Computed values

With PBEsol on HSE06 bands+SOC, we obtain for BaMg2P2 (space group P-3m1, No. 164) an electron mobility at 300 K (mean over directions) of 79.33 cm²/(V s), an electron mobility at 300 K (in the basal plane) of 101.0 cm²/(V s), an electron mobility at 300 K (along c) of 35.96 cm²/(V s), a hole mobility at 300 K (mean over directions) of 43.99 cm²/(V s), a hole mobility at 300 K (in the basal plane) of 49.10 cm²/(V s) and a hole mobility at 300 K (along c) of 33.75 cm²/(V s). Calculations on Ag2HgGeSe2Te2 (space group Fmm2) (+3% uniaxial strain along [100], other dimensions held) with HSE06 yield a calculated band gap of 0.5 eV. With r2SCAN, we obtain for BaRh2Sn (space group R-3m, No. 166) a density of states within about 0.2 eV of the Fermi level of 0.686 states/eV per atom, a mean Fermi velocity of 4.215 10⁵ m/s, a Drude plasma energy (mean over directions) of 4.321 eV, a Drude plasma energy (in the basal plane) of 5.207 eV, a Drude plasma energy (along c) of 1.334 eV and a resistivity times mean free path, ρλ (mean over directions) of 14.05 10⁻¹⁶ Ω m². Calculations on RbLi2InBr4Cl2 (space group P-1, No. 2) with PBEsol yield a mean electronic relative permittivity of 2.974 and a long-wavelength refractive index (mean over directions) of 1.724. With MACE-MPA-0 (machine-learned potential), we obtain for YRu2Ge2 (space group I4/mmm) a volume of 18 Å³/atom. Experimentally, YRu2Ge2 (I4/mmm) has a volume of 17.56 Å³/atom (diffraction). With optB86b-vdW, we obtain for PoSe2 (space group C2/m) (remark: doubtful: it relaxed to a cell whose proportions differ from the given one's by over 8%) a calculated band gap of 0.1 eV. With r2SCAN+D3(BJ), we obtain for TiSnPtS6 (space group R3, No. 146) (-2.4% biaxial strain in the (0001) plane) a volume of 20 Å³/atom. With SG4, we obtain for tetragonal scheelite BVO (+2% biaxial strain in the (001) plane, other dimensions held) an energy relative to the unstrained cell of 9.003 meV/atom and a mean in-plane stress, positive in tension of 5.907 GPa. With HSE06, we obtain for BaIn2Te4 (space group I422) a calculated band gap of 1.6 eV. Calculations on ScBrI2 (space group P2_1/m, No. 11) with r2SCAN+D3(BJ) yield a calculated band gap of 1.9 eV. With optB88-vdW, we obtain for Na2RhO2F (space group P-3m1, No. 164) a formation energy of -2.0 eV/atom. With AM05, we obtain for MnCo2Sn (space group P4/mmm, No. 123) a magnetic moment of 1.2 μB/atom. Experiment gives MnCo2Sn (Fm-3m) a saturation moment per atom of 1.27 μB (saturation magnetisation). Calculations on IrCuAl2 (space group P-6m2, No. 187) (on the lattice of NiCuAl2) with HSE06 (remark: without LO-TO splitting) yield a highest zone-center phonon of 389 cm-1. Calculations on Ba2SrCu6Al3 (space group C2/m, No. 12) with HISS+SOC (remark: doubtful: the k-mesh, or the interpolation on it, may be too coarse) yield a density of states within about 0.4 eV of the Fermi level of 0.458 states/eV per atom. With r2SCAN, we obtain for SrMgAl4 (space group P6/mmm, No. 191) (-1% uniaxial strain along [11-20]) (remark: doubtful: the k-mesh, or the interpolation on it, may be too coarse) a density of 2.705 g/cm³, a mean distance to the nearest neighbour of 2.853 Å, a shortest distance from Sr to its first shell of neighbours of 3.450 Å and a mean transverse strain of 0.622 %. With HISS, we obtain for MoFe3Si2 (space group P4/mmm, No. 123) (+1.6% uniaxial strain along [001]) a density of states within about 0.2 eV of the Fermi level of 0.251 states/eV per atom. Calculations on Sr5CaAg4In2 (space group C2/m, No. 12) with HSE06 yield a calculated band gap of 0.0 eV. Calculations on NbFeNiSi2 (space group I-4m2, No. 119) with MACE-MPA-0 (machine-learned potential) yield a lowest optical phonon at the zone centre (negative if imaginary) of 119.8 cm⁻¹. With M11, we obtain for YIn2BiSeS3 (space group Pm, No. 6) (remark: doubtful: the cells may differ in a second way, such as a distortion that only some of them made, so their differences needn't come from the stated change) a calculated band gap of 5.7 eV. Calculations on TiSn3S6Te2 (space group P3m1, No. 156) (-4.5% uniaxial strain along [11-20]) with rVV10 yield a lowest optical phonon at the zone centre (negative if imaginary) of 12.27 cm⁻¹. With r2SCAN, we obtain for CoPt3Ni4 (space group P4/mmm, No. 123) a magnetic moment of 0.8 μB/atom. Calculations on Au3Cu5 (space group Cmmm, No. 65) (at 3 GPa) with PBEsol+D3 yield a density of states within about 0.2 eV of the Fermi level of 0.266 states/eV per atom. With HSE06+D3(BJ), we obtain for 2H-tin disulfide (space group P-3m1, No. 164) (+1.6% uniaxial strain along [11-20], other dimensions held) a calculated smallest direct gap of 2.740 eV. In the lab, unstrained SnS2 (CdI2 type, P-3m1) shows a smallest direct gap of 2.88 eV (single crystal, forbidden direct transitions, optical absorption). With r2SCAN, we obtain for YInSe2 (space group R3m, No. 160) a volume of 29 Å³/atom.